Computed values

| Crystal | Space group | Theory | Logarithmic volume derivative of the magnetic moment | Bulk modulus [GPa] | experiment |
|---|---|---|---|---|---|
| tetragonal Sc-Mn-Al compound Sc2MnAl | #123 | r2SCAN | 0.59 | 72.2 | - |
| tetragonal distrontium iridium tetroxide | #142 | r2SCAN | 0.11 | 143 | bulk modulus = 162 GPa (20 K, synchrotron powder XRD in a diamond anvil cell with helium) |
| trigonal Y9In3O2 (yttrium indium oxide) | #164 | r2SCAN | 0.77 | 71.4 | - |
| tetragonal Ni9GaSi2 (nickel gallium silicide) | #123 | r2SCAN | 1.28 | 227 | - |
| tetragonal Mo-Pt-Al compound MoPt12Al3 | #123 | r2SCAN | 1.55 | 252 | - |
| orthorhombic Fe-Rh-Pt compound Fe2RhPt3 | #65 | r2SCAN | 0.60 | 230 | - |
| rhombohedral Ag6TiF12 (silver titanium fluoride) | #148 | r2SCAN | -0.01 | 61.7 | - |
| orthorhombic Fe-Mn-Ga compound Fe2MnGa | #71 | r2SCAN | 0.79 | 118 | - |